Calculated properties

C30H12O4 (space group P-1), at a pressure of 4 GPa by HSE06+D3 -> calculated band-gap energy 1.80 eV; vs expt.: C30H12O4 (P-1): optical gap = 2.2 eV (film, UV-vis absorption onset)
TiS2 (titanium disulfide) (space group C2/m) by HSE06+D3(BJ) -> calculated band-gap energy 1.05 eV; vs expt.: TiS2 (C6, P-3m1): optical gap = 0.7 eV (298 K, Ti1+xS2, x near 0)
Hf2Mg2C (space group R-3m) by r2SCAN meta-GGA -> calculated band-gap energy 0.00 eV
FeNi2Ga (space group P4/mmm), at 2.5 GPa by r2SCAN meta-GGA -> net magnetization 0.97 μB/atom; vs expt.: FeNi2Ga (orthorhombic martensite) at ambient pressure: saturation moment per atom = 0.792 μB (5 K)
BaBiAsO6 (space group P312) by DD-r²SCANH -> calculated lowest direct band-gap energy E_dir 4.094 eV
YCrO3 (space group Pnma) by r2SCAN meta-GGA (remark: not the ground state) -> direction-averaged hole mass m_h (harmonic mean) 2.632 m_0, max. atomic spin moment m_s 2.824 Bohr magnetons; vs expt.: ordered moment = 2.45 μB (for Cr, at 12 K, by neutron diffraction, on a powder)
Cu2P2O7 (copper pyrophosphate) (space group P21/c) by r2SCAN meta-GGA -> max. atomic spin moment m_s 0.727 Bohr magnetons
UCo2Si2 (space group Fmmm), under biaxial strain of +1% in the (001) plane by GGA-PBEsol -> net magnetization 0.16 μB/atom
Mg2Y3Sn (space group P-3m1), -2.4% biaxial strain in the (0001) plane by HSE06 hybrid DFT -> near-Fermi-level density of states (DOS, window half-width ≈ 0.2 eV) 0.425 states/eV per atom
ordered GaTeCl0.5Br0.5 (space group P-1), P-1-type order, 50% pairs of dissimilar atoms by rVV10 -> electron band mass 0.33 m_0
NiCuAl2 (space group P4/mmm), under biaxial strain of -1% in the (001) plane by PET-OMAD-S (machine-learned potential) -> E_strain 0.595 meV per atom, average of the two in-plane principal stresses (tension taken as positive) -0.746 GPa
ordered HfIrCoIn0.5Al0.5 (space group P-4m2) by GGA-PBEsol -> near-Fermi-level density of states (DOS, window half-width ≈ 0.2 eV) 0.390 states/eV per atom, degree of spin polarisation around E_F 50.54 %, max. atomic spin moment m_s 0.924 Bohr magnetons, E_MCA (positive: easy axis, negative: easy plane) -0.037 meV per atom, MAE density (easy axis if positive) -0.390 MJ/m³, orbital magnetic moment of the most magnetic element 0.026 Bohr magnetons